Computed values

formula, symmetry, case, method, remark, result, experiment
Pb4Hg3S6Se, No. 160, under an applied pressure of 1 GPa, PET-OMat-S (machine-learned potential), without LO-TO splitting, top zone-centre optical mode 259 cm⁻¹, -
LiNaAg2I4, No. 121, -, DFT-PBEsol, -, static k value 5.6, -
Cs5AgCl4, No. 139, "under uniaxial strain of +1.6% in the [001] direction, other dimensions fixed", r2SCAN+SOC, -, energy difference ΔE with respect to the unstrained lattice 0.949 meV per atom; uniaxial normal stress (compression negative) 0.407 GPa, -
WSSe, No. 12, -, GFN1-xTB (tight binding), -, min. optical phonon freq. at Γ (imag. as negative) -206.1 cm⁻¹, -
CaMgAg, I4mm, -, DFT-PBEsol, -, single-crystal elastic constant C33 48.73 GPa; single-crystal elastic constant C44 27.80 GPa; direction-averaged ωp 5.247 eV; Drude ħω_p (ab-plane component) 5.370 eV; intraband plasma frequency ωp (E ∥ c) 4.993 eV; direction-averaged ρλ 13.74 10⁻¹⁶ Ω m², -
Zr2PtPdSi2, No. 187, -, DFT-HSE06, doubtful: it includes the strain energy of another functional's geometry, formation energy from the elements -1.02 eV per atom, -
lonsdaleite (C), No. 194, -, WC, -, V/N 5.8 Å³ per atom, volume 5.56 Å³/atom (diffraction)
CaY2SnO6, No. 146, "+4.5% (10-10) biaxial strain, out-of-plane dimension fixed", evGW0@r2SCAN, -, calculated electronic band gap 5.22 eV, -
ScAgAl, No. 187, -, MACE-MPA-0 (machine-learned potential), -, formation energy from the elements -0.38 eV per atom, -
Sr2Li2CoO2S2, No. 139, +1.5% [001] uniaxial strain, DFT-PBEsol, -, net magnetic moment μ 0.21 μ_B/atom, -
Mg2AuGaSe4, No. 121, -, MS1, -, calculated minimum vertical band gap 1.152 eV, -
MgCd2Zn3O6, No. 156, -, DFT-r2SCAN, -, V/N 13.2 Å³ per atom, -
RuCoNiAl3, No. 99, (110)-plane biaxial strain: +2%, DFT-r2SCAN, -, unit cell dimension a 2.941 Å; lattice constant c 8.680 Å; density 6.629 g cm⁻³; mean nearest-neighbour (NN) spacing 2.493 Å; shortest bond length from Ni to its first coordination sphere 2.489 Å; longest Ni bond length in the first coordination shell 2.941 Å, -
MgPtSi, No. 216, -, DFT-r2SCAN, -, DOS near EF (about ±0.2 eV) 0.424 states/eV per atom; mean Fermi velocity ⟨vF⟩ 9.257 10⁵ m/s, -
Ba3La, Cmmm, -, DFT-r2SCAN, -, density 4.126 g cm⁻³; mean nearest-neighbour (NN) spacing 4.016 Å; unit cell dimension a 4.768 Å; b 6.800 Å; lattice constant c 13.68 Å; average distance from the La site to its 8 nearest neighbors 4.061 Å, -
YCuMg5, No. 123, -, DFT-PBEsol, -, min. optical phonon freq. at Γ (imag. as negative) 105.4 cm⁻¹, -
rock-salt RbCl, No. 225, -, DFT-PBEsol, -, formation energy from the elements -1.98 eV per atom, "formation enthalpy -430.5 kJ/mol, or -2.231 eV/atom (298 K)"
Ag2LaPtGa, No. 107, -, DFT-PBEsol, -, DOS near EF (about ±0.2 eV) 0.364 states/eV per atom; Voigt–Reuss–Hill shear modulus 35.32 GPa; isotropic Young's modulus in the Voigt–Reuss–Hill (VRH) scheme 94.94 GPa; single-crystal elastic constant C11 126.2 GPa; single-crystal elastic constant C12 93.66 GPa; single-crystal elastic constant C13 79.49 GPa, -
Sc2SiGe, Amm2, +2.25% shear strain between [010] and [001], DFT-HSE06, without LO-TO splitting, top zone-centre optical mode 339 cm⁻¹, -
Pb3Si5, No. 8, -, LAK, -, V/N 28.3 Å³ per atom, -
TiRuO3, No. 148, -, DFT-HSE06, -, calculated minimum vertical band gap 1.908 eV, -
3R-ScCuO2, -, (11-20)-plane biaxial strain: +0.5%, optB88-vdW, -, min. optical phonon freq. at Γ (imag. as negative) 116.0 cm⁻¹, -
In6PSb5, No. 21, under an applied pressure of 1.5 GPa, PET-OMat-S (machine-learned potential), -, V/N 33.5 Å³ per atom, -
MgV2O6, C2/m, -0.8% biaxial strain in the (010) plane, DFT-PBEsol, without LO-TO splitting, top zone-centre optical mode 1003 cm⁻¹, "unstrained MgV2O6 (C2/m): highest zone-centre phonon 925 cm⁻¹ (powder, Raman)"